At the DFT-HSE06 level, ZrPo [P63/mmc] shows a DOS near EF (about ±0.2 eV) of 0.261 states/eV per atom. According to DFT-HSE06, a Sb atom occupying a Ge lattice site in wurtzite-derived manganese germanium nitride (substituted fraction x = 1/8) (remark: doubtful: the run may have ended in a false, metastable or unconverged electronic or spin state) has a calculated widest gap in the density of states around EF of 1.282 eV and a calculated HOMO-LUMO gap of 0.375 eV. In experiments on undoped MnGeN2 (Pna21), the band gap is 2.5 eV (powder, diffuse reflectance). At the DFT-HSE06 level, monoclinic Sc8Te7Se5 [#6] shows a calculated band gap of 0.7 eV. At the PET-OMat-S (machine-learned potential) level, MgCuAs [P63mc] shows a stiffness matrix element C44 of 32.31 GPa, an isotropic Poisson ratio (VRH) of 0.382, a longitudinal acoustic velocity (polycrystalline average) of 4.591 km s⁻¹, a vt (polycrystal) of 2.008 km s⁻¹ and a Debye temperature derived from elastic moduli of 263.7 K. According to r²SCAN+D3(BJ), a two-dimensional crystal of orthorhombic Zr2S3Se [#31] (N = 4 layers) has a cleavage energy Ecl of 0.3 J m-2. According to GAM, a neutral Li interstitial in monoclinic Cu2Ti3O8 [#12] (26-atom simulation cell, with respect to the elemental phases) (remark: not the ground state; doubtful: it includes the strain energy of another functional's geometry) has an energy of formation of -3.0 eV. At the DFT-PBEsol level, a neutral native In interstitial in monoclinic In5Ga3As8 [#6] (32-atom simulation cell, with respect to the elemental phases) (remark: doubtful) shows an energy of formation of 2.6 eV. According to DFT-PBEsol, a Cs atom occupying a K lattice site (9-fold site) in Ruddlesden-Popper K3Ni2F7 (substituted fraction x = 1/6) (remark: not the ground state) has a substitution energy of 0.3 eV. At the DFT-r2SCAN level, neutral Zr on the vanadium site in rhombohedral Zr2V3W [#166] (24-atom supercell) shows an average outward relaxation of the first-neighbor shell around the defect of 0.105 angstrom and a largest displacement of a host atom of 0.113 angstrom. According to DFT-r2SCAN, tetragonal TiNi6Ge [#123] has a unit cell dimension a of 3.560 angstrom and a length of lattice vector c of 7.071 angstrom. At the AM05 level, the (010) surface of Ti3W4 [Fmm2] (11.3 Å film) shows a calculated band gap of 0.0 eV. According to DFT-PBEsol, a Ni atom occupying a Ti lattice site (site 1 of 2) in orthorhombic BaTiO3 (barium titanate) [#20] (substituted fraction x = 1/6) has a substitution energy of 8.1 eV. At the rVV10 level, an As atom occupying a Se lattice site (next to 3 Ta) in trigonal TaMoS3Se [#156] (substituted fraction x = 1/6) shows a DOS near EF (about ±0.4 eV) of 0.405 states/eV per atom. At the SevenNet-l3i5 (machine-learned potential) level, monoclinic BaCaRh4In2 [#10] shows a volume per atom of 24 Å³ per atom. At the r²SCAN+rVV10 level, the neutral Se vacancy in trigonal CoSe (cobalt(II) selenide) [#164] (36-atom supercell) (remark: doubtful: the cells may be in different spin or electronic states, so their differences needn't come from the stated change) shows a DOS near EF (about ±0.4 eV) of 0.704 states/eV per atom and a total spin moment ms of the cell of 36.16 Bohr magnetons. According to mBEEF, trigonal Pd3V2S8 [#164] has a direction-averaged hole mass mh (harmonic mean) of 1.373 m_0. At the PET-OMAD-S (machine-learned potential) level, orthorhombic ZnTe (zinc telluride) [#59] shows a volume per atom of 31 Å³ per atom. Experiment gives ZnTe (F-43m) a volume of 28.22 Å³/atom (diffraction). At the SG4 level, a Sn atom occupying a Ge lattice site in orthorhombic Ag2GeS3 [#36] (substituted fraction x = 1/6) (remark: doubtful: it includes the strain energy of another functional's geometry) shows a substitution energy of 0.0 eV. At the optB86b-vdW level, monoclinic HfZrV2C3N [#10] (remark: doubtful: the cells may differ in a second way, such as a distortion that only some of them made, so their differences needn't come from the stated change) shows a DOS near EF (about ±0.4 eV) of 0.415 states/eV per atom. At the DFT-PBEsol level, tetragonal Sc4PdIn3 [#123] shows a DOS near EF (about ±0.4 eV) of 0.769 states/eV per atom, a G_VRH of 32.46 GPa, an E_VRH of 85.92 GPa, a stiffness matrix element C11 of 109.5 GPa, a stiffness matrix element C12 of 58.61 GPa and a stiffness matrix element C13 of 75.39 GPa. At the r²SCAN+SOC level, the neutral Ge vacancy (next to 1 Si and 3 Sn) in monoclinic Si3Ge2Sn [#6] (24-atom simulation cell, with respect to the elemental phases) (remark: doubtful: it includes the strain energy of another functional's geometry) shows an energy of formation of 1.6 eV. According to DFT-HSE06, tetragonal La4Hf3 [#139] has a DOS near EF (about ±0.4 eV) of 1.049 states/eV per atom. According to DFT-r2SCAN, a La atom occupying a Ta lattice site in C15 TaCo2 [#227] (substituted fraction x = 1/8) (remark: doubtful) has a substitution energy of 2.2 eV. At the DFT-HSE06 level, the (110) surface of Ta4MoCr [P4/mmm] (6.7 Å film) (remark: doubtful: it includes the strain energy of another functional's geometry) shows an E_surf of 2.9 J m-2.